Computed values

compound & symmetry & case & functional & remark & formation energy [eV/atom] & expt. \\
\hline
La$_{2}$Sb & P4/nmm, tetragonal & - & DFT-r2SCAN & - & -1.04 & La2Sb (I4/mmm): formation enthalpy -293.8 kJ/mol (300 K, direct-reaction isoperibol calorimetry) \\
AgSi$_{2}$As$_{3}$ & Cc, monoclinic & - & DFT-PBEsol & - & 0.03 & - \\
ordered SnS$_{0.5}$Se$_{1.5}$ & Cm, monoclinic & isolated sheet, 1L nanosheet & DFT (LDA) & doubtful: it includes the strain energy of another functional's geometry & -0.33 & - \\
BiSbSe$_{2}$Te & P2$_{1}$/m, monoclinic & isolated sheet, 1L nanosheet & PET-MAD-S 1.6 (machine-learned potential) & doubtful: it includes the strain energy of another functional's geometry & -0.26 & - \\
VRh$_{8}$ & I4/mmm, tetragonal & - & DFT-HSE06 & doubtful: it includes the strain energy of another functional's geometry & -0.23 & - \\
CePtIn & P-62m & - & DFT-PBEsol & - & -0.89 & - \\
Ca$_{2}$BiAsO$_{6}$ & Cmc2$_{1}$, orthorhombic & - & DFT-r2SCAN & - & -2.33 & - \\
Ba$_{5}$Ca & P$\bar{6}$2m, hexagonal & - & SevenNet-0 (machine-learned potential) & - & -0.04 & - \\
Ba2BiSbO6 & C2/m & - & rVV10 & doubtful: it includes the strain energy of another functional's geometry & -2.25 & - \\
osmium disilicide & Cmce, orthorhombic & - & PET-OMat-S (machine-learned potential) & - & -0.43 & formation enthalpy -24.6 kcal/mol (298 K) \\
Ag$_{7}$AuAlGeSb & Cm, monoclinic & - & r2SCAN+rVV10 & doubtful: it includes the strain energy of another functional's geometry & 0.04 & - \\
ZrAu & P4/mmm, tetragonal & - & SCAN+rVV10 & - & -0.73 & - \\
Pt8CuAg3 & P-4m2 & - & DFT-PBEsol & - & 0.13 & - \\
Fe$_{2}$Ir & Cmcm, orthorhombic & - & PET-OMat-S (machine-learned potential) & not the ground state & 0.00 & - \\
Ta$_{3}$VPt$_{4}$ & Fmm2, orthorhombic & - & r2SCAN+D3(BJ) & - & -0.68 & - \\
SrPuO$_{4}$ & R$\bar{3}$m, rhombohedral & - & MACE-MPA-0 (machine-learned potential) & - & -2.95 & - \\
Ba$_{2}$ZnSeO$_{6}$ & Fm$\bar{3}$m, cubic & - & DFT-PBEsol & - & -1.82 & - \\
NbPt4Pd2 & C2/m & - & DFT-HSE06 & doubtful: it includes the strain energy of another functional's geometry & -0.48 & - \\
Sc$_{8}$RuPtPd$_{4}$Zn$_{2}$ & C2/m, monoclinic & - & DFT-r2SCAN & - & -0.84 & - \\
SrIr$_{2}$Si$_{2}$ & P4/nmm, tetragonal & - & SCAN+rVV10 & doubtful: it includes the strain energy of another functional's geometry & -0.90 & - \\
Fe3Co5Pd2 & P3m1 & - & DFT-PBEsol & - & 0.12 & - \\
VRuCoGa & F$\bar{4}$3m, cubic & - & DFT (LDA) & doubtful: it includes the strain energy of another functional's geometry & -0.34 & - \\
In2AlPSb2 & I-4m2 & - & DFT (LDA) & doubtful: it includes the strain energy of another functional's geometry & -0.14 & - \\
BaCrP$_{2}$O$_{7}$ & P$\bar{1}$, triclinic & - & DFT-r2SCAN & - & -2.71 & - \\